At the r2SCAN level, Ti₃Ni₃SiP₂ (space group P6̄2m) shows a magnetic moment of 0.00 μB per atom.
At the r2SCAN level, CdTiO₃ (space group P2₁/c) shows a volume of 11.5 Å³ per atom. Experiment gives CdTiO3 (Pna21) a volume of 11.03 Å³/atom (diffraction).
At the PBE level, Y₃Zr₂Si₃ (space group P6₃/mcm) shows a magnetic moment of 0.00 μB per atom.
At the r²SCAN+rVV10 level, ThCBr (space group C2/m) shows a density of 7.66 g/cm³, an energy above competing phases of -86 meV/atom, a cohesive energy of 6.44 eV/atom and a states at Fermi level of 0.38 per eV per atom.
According to r²SCAN+U, K₂CoPdF₆ (space group P1̄) has a density of 4.04 g/cm³ and an energy above competing phases of 49 meV/atom.
At the r2SCAN level, Mn₃Co₆Sn₂Sb (space group Immm) shows a density of 9.21 g/cm³, an energy above competing phases of -2 meV/atom, a cohesive energy of 4.08 eV/atom and a states at Fermi level of 0.28 per eV per atom.
According to r2SCAN, SrAgSn (space group P-6m2) has a calculated band gap of 0.00 eV.
At the r²SCAN+U level, monoclinic Na₂CoSiO₄ shows a magnetic moment of 0.00 μB per atom.